C8H10 (P21/c) by r²SCAN+rVV10 shifted to the HSE06 gap => static refractive index n(0) 1.73, electronic part of the relative permittivity (ε_el) 3.00, real part of the complex refractive index at 589 nm 1.77, birefringence Δn at long wavelengths 0.223, Δn at 589 nm 0.249, Abbe number V_d 27
Ba2PuTcO6 (Fm-3m) by r²SCAN shifted to the HSE06 gap => static refractive index n(0) 2.26, electronic part of the relative permittivity (ε_el) 5.12, real part of the complex refractive index at 589 nm 2.38, Abbe number V_d 10, energy at which direct absorption first reaches 1 per micrometre 2.76 eV, calculated absorption onset relative to the band gap 0.05 eV
BiZn2ScO6 (R3) by r²SCAN shifted to the HSE06 gap => static refractive index n(0) 2.13, electronic part of the relative permittivity (ε_el) 4.55, real part of the complex refractive index at 589 nm 2.22, birefringence Δn at long wavelengths 0.048, Δn at 589 nm 0.051, Abbe number V_d 16
NH4La(C2O4)(SO4)·H2O (P21/c) by r²SCAN+rVV10 shifted to the HSE06 gap => static refractive index n(0) 1.63, electronic part of the relative permittivity (ε_el) 2.67, real part of the complex refractive index at 589 nm 1.65, birefringence Δn at long wavelengths 0.025, Δn at 589 nm 0.026, Abbe number V_d 57
DyVO4 (I41/a) by r²SCAN shifted to the HSE06 gap => static refractive index n(0) 2.17, electronic part of the relative permittivity (ε_el) 4.70, real part of the complex refractive index at 589 nm 2.23, birefringence Δn at long wavelengths 0.116, Δn at 589 nm 0.129, Abbe number V_d 25
Cr3SeBr7 (P3m1) by r²SCAN+U+rVV10 shifted to the HSE06 gap => static refractive index n(0) 2.31, electronic part of the relative permittivity (ε_el) 5.32, real part of the complex refractive index at 589 nm 2.52, birefringence Δn at long wavelengths 0.126, Δn at 589 nm 0.177, energy at which direct absorption first reaches 1 per micrometre 2.64 eV
C8H10CuNS (R3) by r²SCAN+rVV10 shifted to the HSE06 gap => static refractive index n(0) 1.83, electronic part of the relative permittivity (ε_el) 3.36, real part of the complex refractive index at 589 nm 1.89, birefringence Δn at long wavelengths 0.045, Δn at 589 nm 0.054, Abbe number V_d 20
FrHS2O6F2 (C2/c) by r²SCAN shifted to the HSE06 gap => static refractive index n(0) 1.50, electronic part of the relative permittivity (ε_el) 2.26, real part of the complex refractive index at 589 nm 1.51, birefringence Δn at long wavelengths 0.039, Δn at 589 nm 0.040, Abbe number V_d 84
Na2BiSbSe4 (I-4m2) by r²SCAN+rVV10 shifted to the HSE06 gap => static refractive index n(0) 5.89, electronic part of the relative permittivity (ε_el) 34.7, real part of the complex refractive index at 589 nm 3.51, birefringence Δn at long wavelengths 3.261, Δn at 589 nm 0.329, energy at which direct absorption first reaches 1 per micrometre 0.42 eV
Tl2CoBr4 (P21/m) by r²SCAN+U+rVV10 shifted to the HSE06 gap => static refractive index n(0) 2.05, electronic part of the relative permittivity (ε_el) 4.21, real part of the complex refractive index at 589 nm 2.12, birefringence Δn at long wavelengths 0.080, Δn at 589 nm 0.090, Abbe number V_d 20
C2H14F2Fe2N2O10S2 (P-1) by r²SCAN+U+rVV10 shifted to the HSE06 gap => static refractive index n(0) 1.59, electronic part of the relative permittivity (ε_el) 2.54, real part of the complex refractive index at 589 nm 1.61, birefringence Δn at long wavelengths 0.020, Δn at 589 nm 0.021, Abbe number V_d 70
RbLiVCl6 (P312) by r²SCAN+U+rVV10 shifted to the HSE06 gap => static refractive index n(0) 1.82, electronic part of the relative permittivity (ε_el) 3.32, real part of the complex refractive index at 589 nm 1.93, birefringence Δn at long wavelengths 0.015, Δn at 589 nm 0.042, energy at which direct absorption first reaches 1 per micrometre 2.46 eV
tin selenide (I4/m) by r²SCAN+rVV10 shifted to the HSE06 gap => static refractive index n(0) 3.11, electronic part of the relative permittivity (ε_el) 9.66, real part of the complex refractive index at 589 nm 3.79, birefringence Δn at long wavelengths 0.318, Δn at 589 nm 0.657, energy at which direct absorption first reaches 1 per micrometre 1.71 eV; vs experiment: SnSe (Pnma): refractive index 3.595 (extrapolated to infinite wavelength), electronic permittivity 18 (single crystal, along b, 295 K, far-infrared reflectance)
NaSr3BiO6 (R-3c) by r²SCAN shifted to the HSE06 gap => static refractive index n(0) 1.90, electronic part of the relative permittivity (ε_el) 3.60, real part of the complex refractive index at 589 nm 1.94, birefringence Δn at long wavelengths 0.013, Δn at 589 nm 0.017, Abbe number V_d 25
Fr3PdH5 (P4/mbm) by r²SCAN shifted to the HSE06 gap => static refractive index n(0) 1.88, electronic part of the relative permittivity (ε_el) 3.52, real part of the complex refractive index at 589 nm 1.95, birefringence Δn at long wavelengths 0.027, Δn at 589 nm 0.025, Abbe number V_d 15
HgIr2O6 (C2/m) by r²SCAN shifted to the HSE06 gap => static refractive index n(0) 4.50, electronic part of the relative permittivity (ε_el) 20.3, real part of the complex refractive index at 589 nm 1.55, birefringence Δn at long wavelengths 2.471, Δn at 589 nm 0.658, energy at which direct absorption first reaches 1 per micrometre 0.97 eV
ordered Mg0.2Cd0.8O (I-4) by r²SCAN shifted to the HSE06 gap => static refractive index n(0) 2.10, electronic part of the relative permittivity (ε_el) 4.40, real part of the complex refractive index at 589 nm 2.24, birefringence Δn at long wavelengths 0.005, Δn at 589 nm 0.029, energy at which direct absorption first reaches 1 per micrometre 1.64 eV
Na3ScNp2S6 (C2/m) by r²SCAN shifted to the HSE06 gap => static refractive index n(0) 2.53, electronic part of the relative permittivity (ε_el) 6.42, real part of the complex refractive index at 589 nm 2.70, birefringence Δn at long wavelengths 0.512, Δn at 589 nm 0.584, energy at which direct absorption first reaches 1 per micrometre 1.66 eV
FrBe2F5 (C2) by r²SCAN shifted to the HSE06 gap => static refractive index n(0) 1.41, electronic part of the relative permittivity (ε_el) 2.00, real part of the complex refractive index at 589 nm 1.42, birefringence Δn at long wavelengths 0.001, Δn at 589 nm 0.001, Abbe number V_d 100
Sc3GaTe6 (Cmc21) by r²SCAN+rVV10 shifted to the HSE06 gap => static refractive index n(0) 3.33, electronic part of the relative permittivity (ε_el) 11.1, real part of the complex refractive index at 589 nm 4.16, birefringence Δn at long wavelengths 0.044, Δn at 589 nm 0.285, energy at which direct absorption first reaches 1 per micrometre 1.43 eV
RuSbO4 (I41md) by r²SCAN shifted to the HSE06 gap => static refractive index n(0) 2.62, electronic part of the relative permittivity (ε_el) 6.87, real part of the complex refractive index at 589 nm 2.93, birefringence Δn at long wavelengths 0.117, Δn at 589 nm 0.216, energy at which direct absorption first reaches 1 per micrometre 1.93 eV
monazite-type calcium sulfate by r²SCAN shifted to the HSE06 gap => static refractive index n(0) 1.66, electronic part of the relative permittivity (ε_el) 2.76, real part of the complex refractive index at 589 nm 1.67, birefringence Δn at long wavelengths 0.035, Δn at 589 nm 0.037, Abbe number V_d 80; vs experiment: CaSO4 (anhydrite, Cmcm): refractive index 1.575, electronic permittivity 2.5 (polycrystal, at optical frequencies), size of the birefringence 0.044 (single crystal, average value for the natural mineral)
strontium yttrium niobate (Pn-3) by r²SCAN shifted to the HSE06 gap => static refractive index n(0) 2.00, electronic part of the relative permittivity (ε_el) 4.01, real part of the complex refractive index at 589 nm 2.05, Abbe number V_d 31, energy at which direct absorption first reaches 1 per micrometre 5.00 eV, calculated absorption onset relative to the band gap 0.24 eV
C15H9ClN4O (P-1) by r²SCAN+rVV10 shifted to the HSE06 gap => static refractive index n(0) 1.97, electronic part of the relative permittivity (ε_el) 3.86, real part of the complex refractive index at 589 nm 2.20, birefringence Δn at long wavelengths 0.827, Δn at 589 nm 1.285, energy at which direct absorption first reaches 1 per micrometre 2.71 eV
MnAlSi (I4mm) by r²SCAN shifted to the HSE06 gap => static refractive index n(0) 3.85, electronic part of the relative permittivity (ε_el) 14.8, real part of the complex refractive index at 589 nm 4.30, birefringence Δn at long wavelengths 0.050, Δn at 589 nm 0.079, energy at which direct absorption first reaches 1 per micrometre 2.40 eV
Li6CoF8 (Fm-3m) by r²SCAN+U shifted to the HSE06 gap => static refractive index n(0) 1.42, electronic part of the relative permittivity (ε_el) 2.02, real part of the complex refractive index at 589 nm 1.43, Abbe number V_d 100, energy at which direct absorption first reaches 1 per micrometre 7.15 eV, calculated absorption onset relative to the band gap 2.12 eV
C6H4BrNO3 (P21/c) by r²SCAN+rVV10 shifted to the HSE06 gap => static refractive index n(0) 2.07, electronic part of the relative permittivity (ε_el) 4.29, real part of the complex refractive index at 589 nm 2.60, birefringence Δn at long wavelengths 0.884, Δn at 589 nm 1.763, energy at which direct absorption first reaches 1 per micrometre 2.31 eV
Rb2PaU2Se6 (C2/m) by r²SCAN+rVV10 shifted to the HSE06 gap => static refractive index n(0) 2.82, electronic part of the relative permittivity (ε_el) 7.95, real part of the complex refractive index at 589 nm 2.03, birefringence Δn at long wavelengths 0.918, Δn at 589 nm 0.393, energy at which direct absorption first reaches 1 per micrometre 0.99 eV
ErCo(CN)6 (P63/mmc) by r²SCAN shifted to the HSE06 gap => static refractive index n(0) 1.56, electronic part of the relative permittivity (ε_el) 2.45, real part of the complex refractive index at 589 nm 1.59, birefringence Δn at long wavelengths 0.026, Δn at 589 nm 0.028, Abbe number V_d 39
copper metaphosphate (C2/c) by r²SCAN shifted to the HSE06 gap => static refractive index n(0) 1.54, electronic part of the relative permittivity (ε_el) 2.36, real part of the complex refractive index at 589 nm 1.55, birefringence Δn at long wavelengths 0.103, Δn at 589 nm 0.113, Abbe number V_d 57
AlSeI (Pca21) by r²SCAN+rVV10 shifted to the HSE06 gap => static refractive index n(0) 2.16, electronic part of the relative permittivity (ε_el) 4.66, real part of the complex refractive index at 589 nm 2.25, birefringence Δn at long wavelengths 0.082, Δn at 589 nm 0.095, Abbe number V_d 17
K2PtPu3O12 (P1) by r²SCAN shifted to the HSE06 gap => static refractive index n(0) 2.24, electronic part of the relative permittivity (ε_el) 5.02, real part of the complex refractive index at 589 nm 2.52, birefringence Δn at long wavelengths 0.294, Δn at 589 nm 0.500, energy at which direct absorption first reaches 1 per micrometre 2.26 eV